Computed values

Formula, Space group, System, Method, Remark, Result, measured
rhombohedral HfVMoC₂, #160, -, DFT-LDA, doubtful: it includes the strain energy of another functional's geometry, formation energy -0.50 eV/atom, -
orthorhombic Si₂P₂O, #36, -, DFT (PBEsol), -, static dielectric constant κ 10.5, -
Mg3ZnO4, Pm-3m, -, rigid-ion Morse (force field), -, average volume per atom 9.4 Å^3/atom, -
hexagonal vanadium diphosphide (VP₂), #191, -, DFT (PBEsol), doubtful: the cell is unstable against strain in DFT, elastic tensor component C11 136.6 GPa; elastic tensor component C12 154.1 GPa; elastic tensor component C13 107.9 GPa; elastic tensor component C33 256.8 GPa; elastic tensor component C44 -99.09 GPa, -
cubic TaW, #221, -, PET-OMAD-S (machine-learned potential), -, polycrystalline shear modulus in the Voigt-Reuss-Hill approximation 59.06 GPa; E_Hill 163.3 GPa; Γ-point frequency of the computational cell's topmost phonon branch 200.4 1/cm; ΔE_mix vs. Im3̄m W and Im3̄m Ta -74.39 meV/atom; Poisson's ratio (Voigt–Reuss–Hill average) 0.383; polycrystalline longitudinal elastic wave velocity v_l 4.120 km s⁻¹, -
TiHfSiGe, Cmm2, -, PET-OMAD-S (machine-learned potential), -, formation energy -0.54 eV/atom, -
monoclinic silicon dioxide (SiO₂), #9, -, DFT (PBEsol), -, lowest optical-branch frequency at the BZ center (negative for an imaginary mode) 40.71 1/cm, -
Cs3KBr4, Pm-3m, -, DFT (PBEsol), -, formation energy -1.87 eV/atom, -
TiCuAl, I4mm, -, DFT (PBEsol), -, lattice constant a 2.831 Å; unit cell dimension c 10.54 Å; crystal density 5.441 g/cc; ⟨d_NN⟩ 2.585 Å, -
body-centered cubic niobium metal, -, +1.5% biaxial strain in the (001) plane, DFT (PBE), -, ab-plane ρ × λ 3.945 10⁻¹⁶ Ω m²; (ρλ)_c 3.761 10⁻¹⁶ Ω m², -
B1 magnesium sulphide, -, +2% uniaxial strain along [001], revPBE+D3(BJ), -, average volume per atom 17.0 Å^3/atom, unstrained MgS (Fm-3m): volume = 17.61 Å³/atom (diffraction)
cristobalite-type boron arsenate, #82, at 6 GPa, DFT (PBEsol), -, average volume per atom 10.5 Å^3/atom, BAsO4 (I-4) at ambient pressure: volume = 11.26 Å³/atom (diffraction)
cubic boron arsenide, #216, -, DFT-LDA, -, directionally averaged hole effective mass (harmonic mean) 0.233 m0, -
trigonal GaAl₂P₂As, #156, +2% biaxial strain in the (0001) plane, DFT (PBEsol), -, "lowest optical-branch frequency at the BZ center (negative for an imaginary mode) 69.43 1/cm; lattice thermal conductivity at 300 K, averaged over x, y and z 34.03 W/mK; 300 K lattice thermal conductivity (LTC) transverse to the c axis 38.10 W/mK; κ_L,c(300 K) 25.90 W/mK; average lattice thermal conductivity of the isotopically pure crystal at 300 K 34.45 W/mK", -
rhombohedral ZrSiC₂, #160, -, PET-OMat-S (machine-learned potential), doubtful: the cell is unstable against strain in DFT, K_0 153 GPa, -
tetragonal InAl₃Sb₂As₂, #115, -, r2SCAN meta-GGA, -, formation energy -0.36 eV/atom, -